DFT results

GdLu$_{2}$Al$_{5}$O$_{12}$ (I4$_{1}$/acd) by r2SCAN+rVV10 → bulk modulus 195 GPa
Ag$_{2}$PbZnS$_{4}$ (I$\bar{4}$) by HSE06 → computed smallest direct gap 0.65 eV, computed electronic band gap E$_{g}$ with SOC included 0.67 eV
Mg2Ti3N2 (P63/mmc) by r²SCAN → computed band gap 0.00 eV
ReTeSeCl$_{4}$ (I$\bar{4}$) by HSE06+D3 → net spin moment 0.00 μ_B/atom
Zr$_{3}$Tl$_{2}$C$_{2}$(0001) surface (P6$_{3}$/mmc) by PBEsol → surface formation energy 0.65 J m-2
AlTi$_{6}$O$_{3}$(0001) surface (P6$_{3}$/mmc), another cut by r²SCAN → surface formation energy 2.60 J m-2
sinhalite (MgAlO(BO$_{3}$)) by HSE06 → computed smallest direct gap 6.49 eV
Cs$_{4}$SnTe$_{2}$Se$_{2}$ (Pnma) by r²SCAN → net spin moment 0.00 μ_B/atom
BaSO4 (Pnma), neutral O vacancy by r²SCAN → change in net magnetic moment per vacancy 0.00 Bohr magnetons
GeOsSe (Pca21) by r2SCAN+rVV10 → ρ$_{calc}$ 10.89 g/cc, E$_{hull}$ (compound itself excluded from the hull) 311 meV per atom, cohesive energy of the solid 4.99 eV/atom, total density of states (TDOS) at E$_{F}$ 0.13 per eV per atom
half-Heusler MgCuSb(110) surface (F$\bar{4}$3m) by r²SCAN → r2SCAN energy change on adsorption of H$_{2}$O without dissociation -0.90 eV
Y$_{3}$Ge$_{2}$Si(010) surface (Cmcm) by r²SCAN (remark: on (010)) → r2SCAN activation energy for N$_{2}$ dissociation from the gas phase 0.00 eV
RaSiC3 (P6/mmm) by r²SCAN → heat of formation -0.16 eV/atom
Ba$_{5}$In$_{4}$Se$_{3}$(001) surface (I4/mmm) by r²SCAN → surface formation energy 0.30 J m-2
Y2ZrN3 (P-3m1), (10-13) surface by r²SCAN → surface formation energy 1.62 J m-2
Bi$_{2}$Sc$_{3}$Zr$_{3}$N$_{4}$ (Pnnm) by r²SCAN → average volume per atom 15.7 Å3/atom
SrNb$_{2}$Se$_{4}$ (Cmm2) by HSE06 → computed band gap 1.08 eV
NaV2O5 (Pnma) by r²SCAN → average volume per atom 13.1 Å3/atom [observed: NaV2O5 (Pmmn): volume = 12.25 Å³/atom (295 K, diffraction)]
Ca$_{3}$SnS$_{4}$ (I4$_{1}$32) by r2SCAN+rVV10 → average volume per atom 23.4 Å3/atom
KLiO (Cmce) by HSE06 → average volume per atom 14.7 Å3/atom
HgMnTe$_{2}$ (P$\bar{4}$m2) by r2SCAN+rVV10 → net spin moment 0.00 μ_B/atom
Na$_{3}$Sr$_{2}$Ca$_{2}$In$_{3}$O$_{10}$(10$\bar{1}$) surface (C2/m) by r²SCAN → surface formation energy 0.71 J m-2
La$_{4}$N$_{2}$S$_{3}$ (Pnnm) by DD-r2SCANH with spin-orbit coupling → DD-r2SCANH minimum direct gap minus fundamental gap 0.59 eV
BeSi3O7 (Aem2), interstitial H by r2SCAN, against HSE06's band edges → position of the defect's donor level below E$_{CBM}$ 2.79 eV, energy of the defect's acceptor level (E$_{VBM}$ = 0) 4.80 eV, deepest defect energy level (above the VBM or below the CBM, whichever is closer) 2.79 eV, H⁺ interstitial formation energy at the top of the valence band (chemical potential from H$_{2}$ gas) -2.13 eV
LaAlGe$_{3}$O$_{9}$ (R$\bar{3}$) by r²SCAN → r2SCAN electronic dielectric constant 3.65
CrB-type ScSi (Cmcm) by PBEsol → net spin moment 0.00 μ_B/atom
VMo$_{7}$PdAu$_{3}$ (P4$_{2}$mc) by r²SCAN → bulk modulus 231 GPa
CuNiZrTe2 (P3m1) by r2SCAN+rVV10 → average volume per atom 21.3 Å3/atom
(NH4)4Rb4NaCd6InF24 (P-1) by r2SCAN+rVV10 → ρ$_{calc}$ 4.21 g/cc, E$_{hull}$ (compound itself excluded from the hull) 11 meV per atom, cohesive energy of the solid 3.64 eV/atom
Sc$_{6}$Sn$_{2}$B (Fm$\bar{3}$m) by r²SCAN → net spin moment 0.25 μ_B/atom
Y$_{3}$InSe$_{6}$(021) surface (Cmc2$_{1}$) by r2SCAN+rVV10 → surface formation energy 0.67 J m-2
Zr$_{2}$SiAsSe$_{2}$(001) surface (P$\bar{4}$m2), slab: large by RPBE → RPBE adsorption energy of CO -0.06 eV